Computed values

| crystal | space group | lab value | theory | remark | cell volume per atom [A^3/atom] |
|---|---|---|---|---|---|
| rhombohedral SnLaBiPbO$_6$ | R3, #146 | - | MACE-MPA-0+D3(BJ) (machine-learned potential) | - | 16.0 |
| tetragonal Ti$_5$MoSi$_4$ | P4/m, #83 | - | PBEsol | - | 14.6 |
| CdZnSi2As4 | I-4 | - | PBEsol | - | 22.5 |
| orthorhombic Ge$_3$C$_2$ | Imm2, #44 | - | PET-OMat-S (machine-learned potential) | - | 14.0 |
| Sb2Si2O7 | C2/m | - | PBEsol | doubtful: it relaxed to a cell whose proportions differ from the given one's by over 8% | 13.1 |
| Ca7PbO4Po4 | I-42m | - | r2SCAN | - | 24.6 |
| orthorhombic zinc(II) oxide | Pbca, #61 | ZnO (P63mc): volume 11.80 Å³/atom (diffraction) | r2SCAN | - | 12.4 |
| TaPt | Pmma | - | r²SCAN+rVV10 | - | 16.0 |
| tetragonal Sc$_4$ZrZn | P4/mmm, #123 | - | r2SCAN | - | 22.6 |
| monoclinic InGaS$_3$ | Cc, #9 | - | TPSS | - | 25.6 |
| Cd5Se3Te2 | Imm2 | - | HSE06 | - | 31.4 |
| cubic HfTiMoNi | F$\bar{4}$3m, #216 | - | PBEsol | - | 15.3 |